How well do first-principles methods describe TmP5O14 (C2/c)?

### Volume
| source | value | notes |
|---|---|---|
| DFT (r2SCAN) | 12.62 Å³/atom | calculated |
| measured | 12.58 Å³/atom | diffraction |